DFT results

Task: estimate the r²SCAN result for an arsenic-on-germanium substitution (As_{Ge}) in GeBiTe3 (P-1, #2) (1 out of 6).
Answer: calculated gap between filled and empty levels 0.000 eV

Task: estimate the SOGGA result for the (001) surface plane of Ta2Mo5 (I4/mmm, #139) (11.1 Å thick) (remark: doubtful: it includes the strain energy of another functional's geometry).
Answer: surface energy 4.23 J/m²

Q: What does r²SCAN give for Sc4B7C (Cmmm, #65) (near configuration) (remark: doubtful)?
A: The interaction energy of the pair (negative for attraction) is 0.542 eV.

Task: estimate the GGA-PBEsol result for TiGe2 (P21/m).
Answer: shear modulus (Hill average) 81.85 GPa, Young's modulus (Hill average) 199.8 GPa, Poisson's ratio (Hill average) 0.220, longitudinal speed of sound in a polycrystal 5.788 km/s, transverse speed of sound in a polycrystal 3.466 km/s and elastic Debye temperature 456.1 K

Q: What does TPSS give for a lutetium-on-lead substitution (Lu_{Pb}) in B1 PbSe (25% Lu-doped)?
A: The calculated widest gap near the Fermi level is 0.520 eV and the calculated gap between filled and empty levels is 0.000 eV.
When undoped PbSe (rocksalt, Fm-3m) is measured, the band gap is 0.26 eV (direct).

Q: What does r²SCAN give for the neutral hydrogen interstitial (H_{i}) in MgFeCr3AlO8 (R3m, #160) (28-site supercell, all Δμ = 0 relative to the elemental phases) (remark: not the ground state; doubtful: the run may have ended in a false, metastable or unconverged electronic or spin state)?
A: The defect formation energy is 1.84 eV.

Task: estimate the HSE result for Cs3K2CuSb2 (C2/m, #12).
Answer: lattice constant a 10.86 Å, lattice constant b 6.274 Å, lattice constant c 10.27 Å, density 3.978 g/cm³, mean distance to the nearest neighbour 3.272 Å and mean distance from Cu to its 2 nearest neighbours 2.525 Å

Task: estimate the AM05 result for a neutral vacant oxygen site (Va_{O}) (site 2 of 4) in Sr3HfNb2O9 (P4/mmm, #123) (30-atom supercell).
Answer: density of states within about 0.4 eV of the Fermi level 0.212 states/eV per atom

Q: What does r²SCAN give for the (100) surface plane of Ba4SbTe2Cl (I4/mmm, #139) (6.9 Å thick)?
A: The ionization potential is 3.38 eV.

Q: What does RS-DDH give for Ga3AlP2As2 (Amm2, #38)?
A: The calculated widest gap near the Fermi level is 1.845 eV and the calculated gap between filled and empty levels is 1.845 eV.

Task: estimate the HSE result for the (110) surface of K2LiInAs2 (Cmce) (14.8 Å film).
Answer: mean distance to the nearest neighbour 2.879 Å, distance between the film's outermost nuclei 13.42 Å and shortest distance between two atoms 2.502 Å

Q: What does BEEF-vdW give for a neutral vacant silver site (Va_{Ag}) (site 4 of 5) in Ag5Cu4 (I4mm, #107) (36-atom supercell, Ag-rich conditions) (remark: doubtful: it includes the strain energy of another functional's geometry)?
A: The defect formation energy is 0.44 eV.

Q: What does PBEsol+SOC give for the (100) surface plane of CaCo2P2 (P4/nmm, #129) (3.8 Å thick)?
A: The work function is 3.69 eV.

Q: What does GGA-PBEsol give for LaRu2SiAs (I4mm)?
A: The volume is 17.7 Å³ per atom.

Q: What does DFT-LDA give for a neutral vacant tantalum site (Va_{Ta}) in Ti6TaSiC4 (P-6m2, #187) (48-site supercell, all Δμ = 0 relative to the elemental phases) (remark: doubtful: it includes the strain energy of another functional's geometry)?
A: The defect formation energy is 2.56 eV.

Q: What does HSE give for a copper-on-palladium substitution (Cu_{Pd}) in PdTeI (P4_2/mmc, #131) (1 out of 8)?
A: The density of states within about 0.4 eV of the Fermi level is 0.321 states/eV per atom.

Task: estimate the rVV10 result for a neutral vacant sulfur site (Va_{S}) (site 5 of 8) in Hf2ZrNbS8 (Pm, #6) (24-atom supercell).
Answer: density of states within about 0.4 eV of the Fermi level 0.511 states/eV per atom

Q: What does r²SCAN give for the (110) surface plane of AuSb (Fm-3m, #225) (6.0 Å thick)?
A: The surface energy is 0.58 J/m².

Q: What does PET-OMat-S (machine-learned potential) give for Mg2InN (R-3m, #166)?
A: The lowest optical phonon at the zone centre (negative if imaginary) is 40.70 cm⁻¹.

Q: What does HSE06+D3 give for a two-dimensional (2D) nanosheet of V2O5 (C2/m, #12) (1-layer-thick film)?
A: The ionization potential is 9.87 eV.

Q: What does SCAN give for a sheet of Ca2MnBr6 (C2/m) (1 layer) (remark: doubtful: it includes the strain energy of another functional's geometry)?
A: The energy of formation is -2.02 eV per atom.

Q: What does HSE give for a neutral vacant molybdenum site (Va_{Mo}) in Ba2MoO4 (I4/mmm, #139) (35-atom supercell)?
A: The density of states within about 0.4 eV of the Fermi level is 0.230 states/eV per atom.

Task: estimate the r2SCAN+SOC result for a neutral vacant magnesium site (Va_{Mg}) (14-fold site) in Mg4Rh2AuCu (R-3m, #166) (32-site supercell, all Δμ = 0 relative to the elemental phases) (remark: doubtful: it includes the strain energy of another functional's geometry).
Answer: defect formation energy 2.49 eV

Task: estimate the GGA-PBEsol result for the (001) surface plane of Au6Sn2Bi (C2/c, #15) (7.0 Å thick).
Answer: density of states within about 0.2 eV of the Fermi level 0.346 states/eV per atom

Task: estimate the HISS result for Se substituting for O (next to 1 Ni and 2 W) in NiWO4 (P2/c) (1 in 16) (remark: not the ground state).
Answer: calculated widest gap near the Fermi level 3.027 eV, calculated gap between filled and empty levels 3.027 eV, net spin moment of the cell 8 μB and largest spin moment on one atom 1.792 μB
When undoped NiWO4 (monoclinic wolframite, P2/c) is measured, the band gap is 3.0 eV (powder, 300 K, optical absorption).

Task: estimate the SCAN result for a neutral Sb vacancy (site 5 of 6) in InAl5Sb6 (Pm) (24-atom cell, from the pure elements) (remark: doubtful: it includes the strain energy of another functional's geometry).
Answer: defect formation energy 3.78 eV

Task: estimate the PET-MAD-S 1.6 (machine-learned potential) result for K4Hf3TiS8 (R-3m, #166).
Answer: bulk modulus 59 GPa

Task: estimate the HSE result for RbLi2BiCl6 (R-3).
Answer: mean electron mass 0.98 electron masses

Task: estimate the GGA-PBEsol result for the (11-20) surface plane of In4GaAsSb4 (R3m, #160) (9.0 Å thick).
Answer: electron affinity 3.95 eV

Task: estimate the r²SCAN result for the (100) surface plane of NbVC (Pnma, #62) (15.7 Å thick).
Answer: mean distance to the nearest neighbour 2.065 Å, distance between the film's outermost nuclei 14.41 Å and shortest distance between two atoms 2.023 Å

Task: estimate the HISS result for Y2IrNi3Ga4 (C222, #21).
Answer: density of states within about 0.4 eV of the Fermi level 0.424 states/eV per atom

Task: estimate the r2SCAN+D3(BJ)+SOC result for the (11-20) surface plane of AgAuPdSn (P3m1, #156) (6.2 Å thick).
Answer: density of states within about 0.2 eV of the Fermi level 0.357 states/eV per atom